CrCs<sub>2</sub>O<sub>3</sub> (Cmce) was studied in r2SCAN+U, where its V/N equals 21.7 Å^3/atom.
barium chromate(V) (Ba<sub>3</sub>Cr<sub>2</sub>O<sub>8</sub>) (R-3m) was studied in PBE, where its V/N equals 16.1 Å^3/atom. As measured, it has a volume of 15.74 Å³/atom (diffraction).